First-principles data

Crystal & Space group & System & Theory & Remark & Result & measured \\
\hline
SiO$_2$ (silica) & C2/m, monoclinic & gallium incorporated on the silicon sublattice (Ga$_\text{Si}$) (site 2 of 3), 1 in 12 & DFT-PBEsol & - & calculated largest spacing between adjacent energy levels near the Fermi level 5.420 eV; calculated energy gap between occupied and unoccupied states 0.000 eV & undoped SiO2 (amorphous, fused silica): band gap = 9.0 eV (298 K) \\
sphalerite-type cadmium telluride & - & - & DD-RSH-CAM & - & calculated largest spacing between adjacent energy levels near the Fermi level 1.769 eV; calculated energy gap between occupied and unoccupied states 1.769 eV & band gap = 1.45 eV (cubic) \\
ordered Cd$_{0.375}$Hg$_{0.625}$Te & Cm, monoclinic & neutral hydrogen interstitial defect (H$_\text{i}$), 32-atom cell & DFT-HSE06 & - & calculated largest spacing between adjacent energy levels near the Fermi level 0.300 eV; calculated energy gap between occupied and unoccupied states 0.000 eV & - \\
SnPtO4 & I41md & S substituting for O (next to 1 Pt and 2 Sn), 1 in 16 & DFT-r2SCAN & - & calculated largest spacing between adjacent energy levels near the Fermi level 0.984 eV; calculated energy gap between occupied and unoccupied states 0.984 eV & - \\
Pb7S4Se3 & C2/m & neutral Se-on-Pb antisite (site 4 of 4), 42-atom cell & DFT-HSE06 & - & calculated largest spacing between adjacent energy levels near the Fermi level 0.942 eV; calculated energy gap between occupied and unoccupied states 0.942 eV & - \\
Al$_5$Ga$_2$InN$_8$ & Pmm2, orthorhombic & neutral missing aluminum atom (v$_\text{Al}$) (site 3 of 4), 32-atom cell & DD-r²SCANH & doubtful: the moment doesn't fit the electron count, so bands are partly filled on this k-mesh & calculated largest spacing between adjacent energy levels near the Fermi level 2.775 eV; calculated energy gap between occupied and unoccupied states 0.000 eV; total magnetic moment per cell 2.5 μ_B; largest atomic spin magnetic moment 0.413 μ_B & - \\
plumboselite (Pb3SeO5) & Cmc21 & Sb substituting for Se, 1 in 4 & DD-r²SCANH & - & calculated largest spacing between adjacent energy levels near the Fermi level 2.406 eV; calculated energy gap between occupied and unoccupied states 1.532 eV; total magnetic moment per cell 1 μ_B; largest atomic spin magnetic moment 0.226 μ_B & - \\
CuSiO$_3$ (copper metasilicate) & Pmma, orthorhombic & phosphorus incorporated on the silicon sublattice (P$_\text{Si}$), 25% P & MVS & not the ground state & calculated largest spacing between adjacent energy levels near the Fermi level 1.694 eV; calculated energy gap between occupied and unoccupied states 0.000 eV & undoped CuSiO3 (dehydrated dioptase, R-3): band gap = 3.52 eV (powder, 300 K, UV-VIS reflectance) \\